Calculated properties

At the r²SCAN+rVV10 level, YIn3Cl6 (space group P21/c) shows a theoretical bandgap energy of 2.93 eV.
At the r²SCAN+rVV10 level, C₁₂H₁₄CuO₇P₂ (space group C2/c) shows a theoretical bandgap energy of 1.35 eV.
According to DFT-HSE06, V₂Co₂GaSb (space group I4̄2d) has a theoretical bandgap energy of 1.36 eV.
In the lab, La3TaO7 (orthorhombic weberite, Cmcm) shows a band gap of 4.6 eV. At the DFT-HSE06 level, La₃TaO₇ (space group P1̄) shows a theoretical bandgap energy of 5.16 eV.
At the r²SCAN+U level, K₄NpPu₃O₁₂ (space group C2/m) shows a theoretical bandgap energy of 1.64 eV.
According to DFT-HSE06, LaCeAl₂O₆ (space group R32) has a theoretical bandgap energy of 3.59 eV.
According to DFT-HSE06, Ag₂CdSBr₂ (space group Cmc2₁) has a theoretical bandgap energy of 2.19 eV.
At the DFT-HSE06 level, Li₃Co₃MnO₈ (space group C2/m) shows a theoretical bandgap energy of 3.09 eV.
According to DFT-HSE06, Sr₂Cu₂ZrSe₅ (space group C2/m) has a theoretical bandgap energy of 0.66 eV.
According to DFT-r2SCAN, MgPdGa (space group P6̄m2) has a theoretical bandgap energy of 0.00 eV.
When CrI3 (C2/m) is measured, the optical gap is 1.14 eV (single crystal, 300 K, transmittance and reflectance). According to DFT-HSE06, monoclinic chromium(III) iodide has a theoretical bandgap energy of 1.74 eV.
At the GW (G0W0 from r²SCAN) level, BaTiOF₄ (space group Pbcm) shows a theoretical bandgap energy of 6.22 eV.
At the DFT-HSE06 level, NaTl₂AgF₈ (space group I4̄m2) shows a theoretical bandgap energy of 1.05 eV.
According to DFT-HSE06, CsP4H7 (space group P1) has a theoretical bandgap energy of 2.80 eV.
At the DFT-r2SCAN level, La2NiCu2 (space group C2/m) shows a theoretical bandgap energy of 0.00 eV.
According to DFT-r2SCAN, Sr2CdZnO2S2 (space group P3m1) has a theoretical bandgap energy of 2.60 eV.
According to DFT-HSE06, Ba₆Bi₂AsSe (space group P2₁/c) has a theoretical bandgap energy of 0.00 eV.
According to DFT-r2SCAN, Y₂Pd₅Ge₂ (space group P4/mmm) has a theoretical bandgap energy of 0.00 eV.
According to DFT-HSE06, diselenium pentoxide (space group P2₁/c) has a theoretical bandgap energy of 4.68 eV.
At the DFT-HSE06 level, InMo₃S₃ (space group P6₃/m) shows a theoretical bandgap energy of 0.00 eV.
According to DFT-HSE06, C₁₁H₁₆N₄O (space group P1̄) has a theoretical bandgap energy of 4.71 eV.
At the DFT-HSE06 level, LiTi₃O₆ (space group Cm) shows a theoretical bandgap energy of 1.28 eV.
At the DFT-HSE06 level, LiCr₅Se₈ (space group Cm) shows a theoretical bandgap energy of 1.02 eV.
At the DFT-HSE06 level, LiScSe₂ (space group R3̄m) shows a theoretical bandgap energy of 2.00 eV.